Ca2 Hg1 Sb1 [Fm-3m], +3% (111) biaxial strain by PBEsol → a-axis lattice constant 7.657 Å, mass density 5.964 g cm⁻³, mean nearest-neighbour distance 3.203 Å, d_min(Ca–first shell) 3.198 Å, maximum first-shell bond length around calcium 3.354 Å, strain perpendicular to the (111) plane -1.950 %
Ta2O5 [C2/m], started as C2/m by LDA → a-axis lattice constant 7.074 Å, cell parameter along the b axis 7.545 Å, lattice constant c 3.778 Å, mass density 7.988 g cm⁻³, mean nearest-neighbour distance 1.911 Å, conventional unit cell angle β 114.3 ° [observed: Ta2O5 (phase not stated): density = 8.2 g/cm³ (given as specific gravity)]
Co3 Ge2 Si1 Ti3 [P-6] by PBEsol → a-axis lattice constant 6.033 Å, lattice constant c 3.726 Å, mass density 6.982 g cm⁻³, mean nearest-neighbour distance 2.397 Å, d_min(Ti–first shell) 2.558 Å, maximum first-shell bond length around titanium 2.677 Å
N2 O3 Zr3 [Cmcm], +0.5% strain applied along the [001] axis by PBEsol → a-axis lattice constant 4.024 Å, cell parameter along the b axis 10.58 Å, lattice constant c 10.63 Å, mass density 5.131 g cm⁻³, mean nearest-neighbour distance 2.096 Å, d_min(Zr–first shell) 2.075 Å
HgTe [P3221] by PBEsol → a-axis lattice constant 4.511 Å, lattice constant c 10.16 Å, mass density 9.134 g cm⁻³, mean nearest-neighbour distance 2.737 Å, d_min(Te–first shell) 2.737 Å, maximum first-shell bond length around tellurium 2.737 Å [observed: HgTe (F-43m): density = 8.17 g/cm³]
ordered Cd0.5Zn0.5Te [R3m] by PBE → a-axis lattice constant 4.519 Å, lattice constant c 22.27 Å, mass density 5.478 g cm⁻³, mean nearest-neighbour distance 2.726 Å
Ba3 Co1 O6 Rh1 [C2/c] by PBE+U → a-axis lattice constant 9.567 Å, cell parameter along the b axis 10.14 Å, lattice constant c 7.043 Å, conventional unit cell angle β 94.40 °
stibiocolumbite (SbNbO4) by r²SCAN → a-axis lattice constant 5.565 Å, cell parameter along the b axis 4.937 Å, lattice constant c 11.91 Å, mass density 5.657 g cm⁻³, mean nearest-neighbour distance 1.921 Å, d_min(Sb–first shell) 2.016 Å [observed: a = 5.557, b = 4.932, c = 11.795 Å (diffraction, on the paper's own axes), density = 5.728 g/cm³ (stibiocolumbite, calculated from X-ray cell)]
Al1 B3 N4 [Pmm2] by PBE+D3(BJ) → a-axis lattice constant 2.641 Å, cell parameter along the b axis 6.326 Å, lattice constant c 4.714 Å, mass density 2.434 g cm⁻³, mean nearest-neighbour distance 1.501 Å
Fe2 Li5 Ni3 O10 [P-1] by PBE+U → a-axis lattice constant 5.059 Å, cell parameter along the b axis 5.124 Å, lattice constant c 7.759 Å
TaNbRu2 [P4mm] by r²SCAN → a-axis lattice constant 3.052 Å, lattice constant c 27.28 Å, mass density 12.44 g cm⁻³, mean nearest-neighbour distance 2.694 Å, d_min(Ru–first shell) 2.633 Å, maximum first-shell bond length around ruthenium 3.298 Å
Ni3 Ru1 Si8 [Cmmm] by PBEsol → a-axis lattice constant 7.739 Å, cell parameter along the b axis 10.86 Å, lattice constant c 3.841 Å, mass density 5.160 g cm⁻³, mean nearest-neighbour distance 2.345 Å, d_min(Ru–first shell) 2.386 Å
ordered Mg0.5Zn2.5Sb2 [P-42m], under 1.5 GPa by PBE → a-axis lattice constant 6.291 Å, lattice constant c 6.470 Å, mass density 5.435 g cm⁻³, mean nearest-neighbour distance 2.728 Å, d_min(Zn–first shell) 2.693 Å, maximum first-shell bond length around zinc 2.764 Å
Co1 Ge1 Ni1 Si1 [P21], +3% (010) biaxial strain by PBEsol → a-axis lattice constant 4.647 Å, cell parameter along the b axis 4.417 Å, lattice constant c 4.660 Å, mass density 7.581 g cm⁻³, mean nearest-neighbour distance 2.326 Å, d_min(Si–first shell) 2.303 Å
Cd2 Mg2 O7 Zn3 [R3m], +2.4% (0001) biaxial strain by PBE → a-axis lattice constant 3.429 Å, lattice constant c 57.66 Å, mass density 4.935 g cm⁻³, mean nearest-neighbour distance 2.026 Å, d_min(Zn–first shell) 1.977 Å, maximum first-shell bond length around zinc 2.071 Å
Al2 Hf1 O6 Pb1 [P4/mmm], under 4 GPa by PBEsol → a-axis lattice constant 3.664 Å, lattice constant c 7.392 Å, mass density 8.961 g cm⁻³, mean nearest-neighbour distance 1.971 Å, d_min(Hf–first shell) 2.418 Å, maximum first-shell bond length around hafnium 2.591 Å